First-principles data

At the r2SCAN level, Zn2ZrO4 (Imma) (remark: without LO-TO splitting) shows a highest zone-center phonon of 668 cm-1.
At the PBEsol level, Y2CuZnAs2O2 (#115) (remark: without LO-TO splitting) shows a highest zone-center phonon of 530 cm-1.
At the r2SCAN level, RhNiHg2 (#123) (remark: without LO-TO splitting) shows a highest zone-center phonon of 195 cm-1.
At the PET-MAD-S 1.6 (machine-learned potential) level, Sc2InAlN4 (#12) (-2.4% [100] uniaxial strain, lateral dimensions fixed) (remark: without LO-TO splitting) shows a highest zone-center phonon of 703 cm-1.
At the r2SCAN level, GeSiO4 (#65) (P = 6 GPa) (remark: without LO-TO splitting) shows a highest zone-center phonon of 933 cm-1.
At the PBEsol level, Cd2ZnTe3 (#156) (remark: without LO-TO splitting) shows a highest zone-center phonon of 180 cm-1.
At the HSE06 level, Cu2SiSe3 (#44) (remark: without LO-TO splitting) shows a highest zone-center phonon of 453 cm-1.
At the HSE06 level, IrN2 (P21/c) (-2.4% uniaxial strain along [010]) (remark: without LO-TO splitting) shows a highest zone-center phonon of 995 cm-1.
Measurements on unstrained YNbO4 (M fergusonite (monoclinic), C2/c) find a highest zone-centre phonon of 832 cm⁻¹ (Raman-active modes only, Raman spectroscopy). According to CHGNet 0.3.0 (machine-learned potential), yttrium niobate (#13) (uniaxially strained by -2.4% along [100]) (remark: without LO-TO splitting) has a highest zone-center phonon of 739 cm-1.
At the MACE-MPA-0 (machine-learned potential) level, TaRuZnNi (#47) (remark: without LO-TO splitting) shows a highest zone-center phonon of 238 cm-1.
According to PET-MAD-S 1.6 (machine-learned potential), In3Ga2P2As3 (C2) (on the lattice of In3Ga2P2Sb3) (remark: without LO-TO splitting) has a highest zone-center phonon of 284 cm-1.
At the Hartree-Fock level, CsCd2BO3BrCl (R3) (remark: without LO-TO splitting) shows a highest zone-center phonon of 1310 cm-1.
According to PBEsol, YWN3 (#161) (uniaxially strained by -2% along [11-20]) (remark: without LO-TO splitting) has a highest zone-center phonon of 978 cm-1.
At the EAM (force field) level, Pd4Au (#71) (remark: without LO-TO splitting) shows a highest zone-center phonon of 193 cm-1.
According to MACE-MPA-0 (machine-learned potential), RhPdZnGa (#216) (remark: without LO-TO splitting) has a highest zone-center phonon of 171 cm-1.
When BiVO4 (I41/amd) is measured, the highest zone-centre phonon is 858 cm⁻¹ (Raman). According to PBEsol, tetragonal zircon bismuth vanadate (remark: without LO-TO splitting) has a highest zone-center phonon of 862 cm-1.